Computed values

| Formula | Symmetry | Case | Method | Remark | Largest spin moment on one atom [μB] | measured |
|---|---|---|---|---|---|---|
| hexagonal lanthanum oxide | - | nitrogen-on-oxygen substitution (6-fold site), site fraction 1/18 | PBE | doubtful | 0.780 | - |
| rutile nickel fluoride | P42/mnm | - | PBEsol | not the ground state | 1.699 | ordered moment = 2 μB (tetragonal, for Ni, 23 K) |
| beta-manganese pyrovanadate | C2/m | (110) surface plane, thickness t = 15.3 Å | PBE | - | 3.893 | - |
| gallium(II) sulfide (GaS) | - | neutral gallium vacancy in a sheet, cell size N_atoms = 36 | r2SCAN+rVV10 | - | 0.174 | - |
| B2InO6V | R-3 | - | PBE | - | 1.843 | - |
| HfO8Si2Zr | I-4m2 | neutral silicon vacancy (site 1 of 2), cell size N_atoms = 36 | PBE | doubtful | 0.505 | - |
| hexagonal gadolinium chloride | - | (0001) surface plane, thickness t = 6.1 Å | PBE | - | 6.769 | - |
| KMgP | Cmme | neutral copper interstitial, (110) biaxial strain ε = -4.5% (indexed on the ordered crystal's axes), 24 atoms per cell | r²SCAN | - | 0.071 | - |
| LaSc2RuO6 | R3 | - | r²SCAN | - | 0.632 | - |
| VCoSb | F-43m | - | PBEsol | - | 1.060 | - |
| F6VZr | I4/mmm | - | PBEsol | - | 2.069 | - |
| PbF2 | Immm | Cu substituting for Pb, under +1.6% of biaxial strain in the (110) plane, 1 in 8 | PBEsol | - | 0.704 | - |
| orthorhombic chromium vanadate | Cmcm | - | PBE | - | 2.301 | ordered moment = 2.1 μB (for Cr, 4.2 K) |
| Ba2CoWO6 | Fm-3m | - | r2SCAN+rVV10 | - | 2.704 | ordered moment = 2 μB (for Co, at 2 K, by neutron diffraction, on a powder) |
| cubic BaZrO3 | Pm-3m | N substituting for O, 4.17% N | PBEsol | doubtful | 0.432 | - |
| CrNaSe2 | - | slab model of the (11-20) surface, ca. 8 Å thick, in the ordered crystal's own setting | HSE06 | - | 3.260 | - |